Simulation summary

We ran HSE on the neutral P vacancy (V_P) in monoclinic Al₃PAs₂ (space group No. 5) (48-atom cell) and found that its calculated widest gap near the Fermi level is 0.741 eV, its calculated gap between filled and empty levels is 0.515 eV, its net spin moment of the cell is 1 μB and its largest spin moment on one atom is 0.047 μB.
When a neutral Sn-on-Pb antisite defect (Sn_Pb) in monoclinic Pb₂CdSn₂S₅ (space group No. 12) (30-atom cell) is calculated with HSE (remark: doubtful: the cells may differ in a second way, such as a distortion that only some of them made, so their differences needn't come from the stated change), the calculated widest gap near the Fermi level is 0.715 eV and the calculated gap between filled and empty levels is 0.715 eV.
When rhombohedral Ba₃NiO₄ (space group No. 167) is calculated with HSE, the calculated widest gap near the Fermi level is 3.529 eV, the calculated gap between filled and empty levels is 3.529 eV and the largest spin moment on one atom is 1.516 μB.
We ran HSE on a neutral Sn-on-Pb antisite defect (Sn_Pb) (site 2 of 4) in trigonal Pb₂SnS₂Te (space group No. 156) (36-atom cell) (remark: doubtful: the cells may differ in a second way, such as a distortion that only some of them made, so their differences needn't come from the stated change) and found that its calculated widest gap near the Fermi level is 0.650 eV and its calculated gap between filled and empty levels is 0.650 eV.
When monoclinic Y₂Sc₃InN₆ (space group No. 5) is calculated with r²SCAN, the calculated widest gap near the Fermi level is 1.139 eV and the calculated gap between filled and empty levels is 1.139 eV.
We ran revPBE0 on a neutral Mn vacancy in CsMnCl3 (space group Pm-3m) (40-atom cell) and found that its calculated widest gap near the Fermi level is 3.119 eV, its net spin moment of the cell is 3 μB and its largest spin moment on one atom is 4.511 μB.
We ran RS-DDH on a neutral Zn-on-Cd antisite defect (Zn_Cd) (site 1 of 2) in monoclinic MgCd₂Zn₃Se₆ (space group No. 8) (36-atom cell) and found that its calculated widest gap near the Fermi level is 2.381 eV and its calculated gap between filled and empty levels is 2.381 eV.
We ran GGA-PBEsol on the neutral Zn vacancy (V_Zn) (site 3 of 4) in trigonal MgHgZn₄S₆ (space group No. 156) (36-atom cell) and found that its calculated widest gap near the Fermi level is 1.090 eV and its calculated gap between filled and empty levels is 0.000 eV.
When a substitutional Pt impurity at the Ag site (Pt_Ag) (5-fold site) in trigonal Ag₂HPO₄ (space group No. 151) (1 in 6) is calculated with DD-r²SCANH (remark: doubtful), the calculated widest gap near the Fermi level is 2.299 eV.
We ran HSE on Na substituting for Mg in MgCN2 (space group R-3m) (1 in 16) (remark: doubtful: the moment doesn't fit the electron count, so bands are partly filled on this k-mesh) and found that its calculated widest gap near the Fermi level is 4.953 eV, its calculated gap between filled and empty levels is 0.000 eV, its net spin moment of the cell is 0.518 μB and its largest spin moment on one atom is 0.021 μB.
We ran r²SCAN on Pb substituting for Tl in Na2AgTlF6 (space group R3) (1 in 4) and found that its calculated widest gap near the Fermi level is 1.731 eV and its calculated gap between filled and empty levels is 0.000 eV.
When a substitutional Sn impurity at the Zr site (Sn_Zr) in baddeleyite (ZrO₂) (1 in 8) is calculated with r²SCAN+rVV10, the calculated widest gap near the Fermi level is 3.922 eV and the calculated gap between filled and empty levels is 3.922 eV. Measurements on undoped ZrO2 (P21/c) find a band gap of 5.5 eV.
We ran LC-ωPBE on a substitutional Mn impurity at the Pt site (Mn_Pt) in cubic PtN₂ (space group No. 205) (12.5% Mn) and found that its calculated widest gap near the Fermi level is 6.033 eV, its calculated gap between filled and empty levels is 6.033 eV, its net spin moment of the cell is 3 μB and its largest spin moment on one atom is 3.082 μB.
When a substitutional Li impurity at the Na site (Li_Na) in monoclinic NaO₄I (space group No. 15) (1 in 4) is calculated with HSE06@PBE, the calculated widest gap near the Fermi level is 4.064 eV and the calculated gap between filled and empty levels is 4.064 eV.
We ran DD-RSH-CAM on a substitutional Mo impurity at the Si site (Mo_Si) in CdI2-type SiS₂ (space group No. 164) (1 in 9) (remark: doubtful) and found that its calculated widest gap near the Fermi level is 1.464 eV.
We ran GGA-PBEsol on MnAt2 (space group C2/m) and found that its calculated widest gap near the Fermi level is 1.237 eV and its calculated gap between filled and empty levels is 1.237 eV.
We ran HSE on a substitutional S impurity at the O site (S_O) (site 1 of 2) in rhombohedral CaNi₄O₈ (space group No. 166) (1 in 16) and found that its calculated widest gap near the Fermi level is 1.387 eV, its calculated gap between filled and empty levels is 1.387 eV, its net spin moment of the cell is 4 μB and its largest spin moment on one atom is 1.702 μB.
When a neutral Al-on-In antisite defect (Al_In) in orthorhombic Sc₅In₂AlN₈ (space group No. 21) (48-atom cell) is calculated with GW (G0W0 from r²SCAN), the calculated widest gap near the Fermi level is 2.148 eV and the calculated gap between filled and empty levels is 2.148 eV.
We ran HSE on a substitutional S impurity at the O site (S_O) in tetragonal Sr₃AlO₄H (space group No. 140) (1 in 16) and found that its calculated widest gap near the Fermi level is 5.396 eV and its calculated gap between filled and empty levels is 5.396 eV.
We ran HSE12s on Si substituting for N (6-fold site) in LaTaN2O (space group Pmc21) (1 in 16) and found that its calculated widest gap near the Fermi level is 1.072 eV, its calculated gap between filled and empty levels is 1.072 eV, its net spin moment of the cell is 1 μB and its largest spin moment on one atom is 0.277 μB. As measured, undoped LaTaN2O (perovskite) has an optical gap of 2.0 eV (powder, 298 K, diffuse reflectance onset).
When a neutral native Zn interstitial (Znᵢ) in orthorhombic Zn₄SSe₂Te (space group No. 38) (32-atom cell) is calculated with DFT-LDA, the calculated widest gap near the Fermi level is 0.441 eV and the calculated gap between filled and empty levels is 0.441 eV.
We ran RS-DDH on cubic Rb₂NaInF₆ (space group No. 225) and found that its calculated widest gap near the Fermi level is 10.74 eV and its calculated gap between filled and empty levels is 10.74 eV.
When alpha-TeO₂ is calculated with HSE, the calculated widest gap near the Fermi level is 4.162 eV and the calculated gap between filled and empty levels is 4.162 eV. Experimentally, TeO2 (P41212) has a band gap of 3.58 eV (powder, 295 K, diffuse reflectance).
When a substitutional Sb impurity at the As site (Sb_As) in rhombohedral KNa₂AsI₆ (space group No. 146) (1 in 4) is calculated with HSE, the calculated widest gap near the Fermi level is 3.177 eV and the calculated gap between filled and empty levels is 3.177 eV.
We ran HISS on monoclinic Ag₂In₂S₃Te (space group No. 5) and found that its calculated widest gap near the Fermi level is 1.858 eV and its calculated gap between filled and empty levels is 1.858 eV.
When a substitutional N impurity at the O site (N_O) (next to 2 Zr) in monoclinic Pb₂ZrTiO₆ (space group No. 8) (1 in 18) is calculated with r²SCANh (remark: doubtful), the calculated widest gap near the Fermi level is 1.488 eV.
When hexagonal SrHOI (space group No. 186) is calculated with WC, the calculated widest gap near the Fermi level is 3.433 eV and the calculated gap between filled and empty levels is 3.433 eV.
We ran HSE on a neutral In-on-Al antisite defect (In_Al) in tetragonal InGaAl₂N₄ (space group No. 121) (40-atom cell) and found that its calculated widest gap near the Fermi level is 3.047 eV and its calculated gap between filled and empty levels is 3.047 eV.
We ran BEEF-vdW on sillimanite (Al₂SiO₅) and found that its calculated widest gap near the Fermi level is 5.478 eV and its calculated gap between filled and empty levels is 5.478 eV. Measurements on it find a band gap of 9.1 eV (single crystal, XPS valence edge plus core-level electron energy loss onset).
When a substitutional Ba impurity at the K site (Ba_K) in rhombohedral FrKCl₂ (space group No. 166) (1 in 7) is calculated with GGA-PBEsol (remark: doubtful: the moment doesn't fit the electron count, so bands are partly filled on this k-mesh), the calculated widest gap near the Fermi level is 4.275 eV and the calculated gap between filled and empty levels is 0.000 eV.
When BaO3 (space group Aea2) is calculated with DFT-LDA, the calculated widest gap near the Fermi level is 2.473 eV and the calculated gap between filled and empty levels is 2.473 eV.
We ran HSE on a substitutional Zr impurity at the Sr site (Zr_Sr) (site 3 of 3) in monoclinic Sr₃CaRu₂O₉ (space group No. 14) (1 in 12) (remark: not the ground state) and found that its calculated widest gap near the Fermi level is 0.418 eV, its calculated gap between filled and empty levels is 0.000 eV, its net spin moment of the cell is 22 μB and its largest spin moment on one atom is 2.072 μB.